Simulation summary

crystal & symmetry & system & functional & remark & result & measured \\
\hline
Ge$_7$Si & P3m1 & - & PET-OMAD-S (machine-learned potential) & - & volume 22 Å³/atom & - \\
Fe$_3$Co$_2$Mn intermetallic & P$\bar{3}$m1 & (0001) plane strained biaxially by +0.5% & MEAM (force field) & - & volume 12 Å³/atom & - \\
Cu$_7$Zn intermetallic & P2/m & - & GFN1-xTB (tight binding) & without LO-TO splitting & highest zone-center phonon 157 cm-1 & - \\
Ge & - & - & PBE+D3(BJ) & - & volume 23 Å³/atom & volume = 22.63 Å³/atom (diffraction) \\
CdSn5S6 & Pm & - & r2SCAN+rVV10 & - & volume 24 Å³/atom & - \\
grattarolaite (Fe$_3$PO$_7$) & - & (0001) plane strained biaxially by -2.4% & mBJ & not the ground state & magnetic moment 1.4 μB/atom & - \\
4H-ZnS & - & initial space group P63mc, form 2 & DFT (r2SCAN) & - & density 4.137 g/cm³; mean distance to the nearest neighbour 2.333 Å; lattice constant a 3.808 Å; lattice constant c 12.46 Å; shortest distance from Zn to another atom 2.332 Å & a = 3.81, c = 12.46 Å (4H); ZnS (wurtzite, P63mc): density = 4 g/cm³ \\
Ag$_2$ClBr & Fd$\bar{3}$m & - & DFT (PBE) & - & formation energy -0.4 eV/atom & - \\
sodium cadmium phosphide NaCdP & P6$_3$mc & - & PET-OMAD-S (machine-learned potential) & - & lowest optical phonon at the zone centre (negative if imaginary) 34.99 cm⁻¹ & - \\
IrPtAl$_2$ intermetallic & P4/mmm & (001) in-plane biaxial strain of +3%, no out-of-plane cell relaxation & DFT (PBE) & - & lowest optical phonon at the zone centre (negative if imaginary) 35.76 cm⁻¹ & - \\
Si$_3$P$_4$ & P6$_3$/m & - & DFT (PBE) & - & formation energy 0.1 eV/atom & - \\
strontium tin titanium oxide Sr$_2$SnTiO$_6$ & I4/m & - & DFT (PBEsol) & - & lowest optical phonon at the zone centre (negative if imaginary) -40.74 cm⁻¹; mean electronic relative permittivity 4.983; long-wavelength refractive index (mean over directions) 2.232; birefringence (extraordinary less ordinary index) 0.018 & - \\